* MnKCsH6 (F-43m): PBEsol (remark: without LO-TO splitting) highest phonon wavenumber at q = 0 (without LO–TO splitting) 1698 cm-1
* β-GaS (P63/mmc), sheet, 1 layer: LDA ionization energy 6.5 eV [expt.: GaS (P63/mmc): ionisation energy 6.5 eV (ultraviolet photoemission in ultrahigh vacuum)]
* rhombohedral Bi (R-3m), (11-20) surface, 9.2 Å film: MACE-MPA-0 (machine-learned potential) E_surf 0.3 J m-2 [expt.: Bi (phase not stated): mean surface energy 0.55 J/m² (523 K, approximate value)]
* Ga4LiNa3S8 (P-4): LDA electron effective mass 0.29 mₑ
* ZrTiO4 (Pmn21), (100) surface, 7.8 Å film: HSE06 ionization energy 8.4 eV
* Ge3Si5 (P3m1), As_Ge center (site 3 of 3), 1 out of 12: r2SCAN calculated energy gap between occupied and unoccupied states 0.000 eV
* Ga2NAs (P3m1): PBEsol D(E) averaged from about 0.2 eV below to about 0.2 eV above E_F 0.139 states/eV per atom
* hexagonal niobium disilicide(0001) surface, 6.6 Å thick film: vdW-DF-C09 work function 4.0 eV [expt.: NbSi2 (P6222): work function 4.2 eV]
* SnTeSe, 2D sheet: PBE (remark: doubtful: the cell and its end members may not have kept one structure) alloy formation energy referenced to the corresponding SnTe2 and SnSe2 sheets 8.814 meV/atom
* SnInAuPd3 (P3m1), neutral V_In center, 36-atom supercell, referenced to the pure elements: PET-OMAD-S (machine-learned potential) E_form 1.7 eV
* rock salt silver bromide (Fm-3m): PBE highest Γ-point phonon frequency of the simulation cell 115.9 cm-1
* VTiS4 (P-3m1), neutral v_V center, -2.4% biaxial strain in the (0001) plane, 24-atom supercell: LDA D(E) averaged from about 0.4 eV below to about 0.4 eV above E_F 0.435 states/eV per atom
* PtNi3GeSi3 (Pm): optB88-vdW (remark: doubtful: it includes the strain energy of another functional's geometry) formation energy referenced to the Pm phases of Ni4GeSi3 and Pt4GeSi3 -1.626 meV/atom
* Cd2AsP3 (C2): r2SCAN lattice parameter along the a axis 9.136 Å, length of lattice vector b 7.678 Å, c-axis length 4.539 Å
* TaLaBa2O6(010) surface (C2/m), 12.3 Å thick film: PBEsol (remark: doubtful: it includes the strain energy of another functional's geometry) E_surf 1.2 J m-2
* Al2CS (R-3m), (11-20) surface, 9.6 Å film: PBE E_surf 1.4 J m-2
* SnSb2Te4 (R-3m), 2D sheet, 2-layer stack: LDA energy of cleavage 0.4 J m-2
* Al3In2As4Sb (Cm), Te_As center (site 4 of 4), 1 out of 12: vdW-DF-cx calculated energy gap between occupied and unoccupied states 0.000 eV
* MoNbN2 (P-6m2), neutral Mo_Nb center, 36-atom host supercell: PBEsol D(E) averaged from about 0.4 eV below to about 0.4 eV above E_F 0.487 states/eV per atom
* AlInPAs(11-20) surface (P3m1), 8.1 Å thick film: PBEsol CBM depth below vacuum 3.9 eV
* Ga3As2Sb (Cc), (010) surface, 3.6 Å film: HSE06@PBE calculated bandgap 2.2 eV
* Pb2ZrTiO6 (PZT 50/50) (P4mm), neutral Li_i center, 30-atom supercell, referenced to the pure elements: PBE E_form 0.1 eV
* GaSe (gallium selenide), neutral V_Se center in a sheet, Se-rich environment, 36 atoms per supercell: LDA (remark: doubtful: it includes the strain energy of another functional's geometry) E_form 3.0 eV
* InZr2C MAX phase, neutral Zr_In center, 32-atom host supercell: PBEsol D(E) averaged from about 0.4 eV below to about 0.4 eV above E_F 0.462 states/eV per atom
* SnZnTe3(11-20) surface (R3m), 8.4 Å thick film: PBEsol (remark: doubtful: the gap is so narrow that the bands may be crossed or inverted) calculated minimum direct energy gap 0.266 eV
* CuS2 (Pa-3), Cl substituting for S, 1 in 16: PBE (remark: doubtful: it includes the strain energy of another functional's geometry) substitution energy 0.5 eV
* MnS, (001) film, about 12 Å thick, with Ni for the outermost Mn: PBEsol magnetization M 1.1 μ_B/atom
* β-tin nitride: SCAN calculated bandgap 0.2 eV [expt.: Sn3N4 (γ, spinel, Fd-3m): band gap 1.55 eV]
* Sn4As3(10-11) surface (R-3m), 7.0 Å thick film: PBE D(E) averaged from about 0.2 eV below to about 0.2 eV above E_F 0.299 states/eV per atom
* TiHf3S4Se4 (P3m1), neutral V_Se center (site 1 of 4), 48-atom supercell, referenced to the pure elements: PBEsol (remark: doubtful: it includes the strain energy of another functional's geometry) E_form 3.4 eV
* HgMgS2 (R3m): PET-OMat-S (machine-learned potential) ΔE_f -0.8 eV atom⁻¹
* CoHgPd2O4(100) surface (C2/m), 17.7 Å thick film: PBE work function 3.8 eV